Simulation summary

With PET-OMat-S (machine-learned potential), we obtain for AlAg [P6̄m2, #187] (biaxially strained by -1.6% in the (0001) plane) an average volume per atom of 17 Å³ per atom. When unstrained AlAg (R-3m) is measured, the volume is 17.18 Å³/atom (diffraction).

With PBE, we obtain for GeV2C2Sn [P3m1] an average volume per atom of 16 Å³ per atom.

With PBEsol, we obtain for Hg₄SnSeTe₄ [R3m, #160] an average volume per atom of 27 Å³ per atom.

Calculations on Sc₂Ge₂Te₅ [P3̄m1, #164] (-2.4% uniaxial strain parallel to [0001]) with rev-vdW-DF2 yield an average volume per atom of 28 Å³ per atom.

Calculations on Zn₂MgO₃ [P3m1, #156] with vdW-DF-cx yield an average volume per atom of 12 Å³ per atom.

Calculations on Mg₂STe [P3m1, #156] (biaxially strained by -1% in the (0001) plane) with SevenNet-0 (machine-learned potential) yield an average volume per atom of 28 Å³ per atom.

With PBE+U, we obtain for InFeSrF₇ [C2/c, #15] an average volume per atom of 14 Å³ per atom.

Calculations on RuCo4Ni2 [Cm] with PET-OMat-S (machine-learned potential) yield an average volume per atom of 11 Å³ per atom.